PBEsol gives InGa2Al3P6 in Pm (+1.5% biaxial strain in the (010) plane, other dimensions held) (remark: doubtful) a CBM effective mass of 0.41 mₑ.
PBE gives cubic AlN (aluminum nitride) in F-43m, no. 216 a CBM effective mass of 0.37 mₑ.
r²SCAN+rVV10 predicts that InSbSeTe2 in R3m (remark: doubtful: the gap is so narrow that the bands may be crossed or inverted) has a calculated VBM–CBM gap of 0.12 eV.
Experimentally, unstrained CaTiO3 (Pnma) has a shear modulus of 105.5 GPa (polycrystal, pulse-echo ultrasonics). PBE predicts that CaTiO3 in Pm-3m (on the lattice of SrTiO3) has a shear modulus (VRH average) of 93.49 GPa, an E_VRH of 230.5 GPa, an elastic stiffness constant C11 of 270.9 GPa, an elastic stiffness constant C12 of 80.42 GPa and an elastic stiffness constant C44 of 92.35 GPa.
r2SCAN gives WTi3Si4 in Pmm2 (at 4 GPa) a lattice constant a of 2.964 Å, a lattice constant b of 8.104 Å, a lattice constant c of 4.792 Å, a crystallographic density Dx of 6.344 g cm⁻³, a mean NN distance of 2.602 Å and a shortest W nearest-neighbour distance of 2.583 Å.
HSE06 gives Zn3Pb5O8 in P4mm a calculated VBM–CBM gap of 1.75 eV.
LDA (VWN) gives monoclinic Hf1 S2 Se2 Sn1 in P2/m, no. 10 (+3% (100) biaxial strain, out-of-plane dimension fixed) a calculated VBM–CBM gap of 0.00 eV.
RPBE predicts that trigonal Cd4 S3 Se3 Zn2 in P-3m1, no. 164 (remark: doubtful) has an electronic density of states near the Fermi level (within about 0.4 eV) of 0.111 states/eV per atom.
PBEsol predicts that hexagonal Cr1 Nb3 S6 in P6322, no. 182 (remark: doubtful) has an electronic density of states near the Fermi level (within about 0.4 eV) of 0.266 states/eV per atom.
PBE predicts that a 2D sheet of ordered MoSe0.5S1.5 (isotropic in-plane strain of +0.8%) has an electron affinity of 4.24 eV.
Stillinger-Weber (force field) gives monoclinic ordered Cd0.75Zn0.25S0.25Se0.75 in Cm, no. 8 ((001) in-plane biaxial strain of +2%) a V/N of 26.2 Å^3/atom.
PBE gives γ-tellurium dioxide (uniaxially strained by +1.6% along [100]) a maximum distance from Te to its first-shell neighbors of 2.212 Å and a mean transverse normal strain of -0.116 %.
LDA predicts that Nb2CN in R-3m (+2.4% biaxial strain in the (0001) plane) has a lattice constant a of 3.184 Å, a lattice constant c of 29.74 Å, a crystallographic density Dx of 8.084 g cm⁻³, a mean NN distance of 2.207 Å, a shortest Nb nearest-neighbour distance of 2.197 Å and a maximum distance from Nb to its first-shell neighbors of 2.234 Å.
r²SCAN+rVV10 gives hexagonal Cr1 Mo1 S4 in P-6m2, no. 187 an elastic stiffness constant C33 of 46.96 GPa and an elastic stiffness constant C44 of 15.27 GPa.
PBE gives monoclinic WAs2 (tungsten diarsenide) in C2/m, no. 12 (uniaxially strained by -1.5% along [100]) an electronic density of states near the Fermi level (within about 0.2 eV) of 0.389 states/eV per atom, a total energy per atom referenced to zero strain of 3.304 meV per atom and a uniaxial stress (tension positive) of -4.219 GPa.
PET-OMat-S (machine-learned potential) gives cubic In1 Ir1 in Pm-3m, no. 221 ((001) in-plane biaxial strain of +1%) (remark: without LO-TO splitting) a highest Γ-point phonon frequency of 153 cm-1.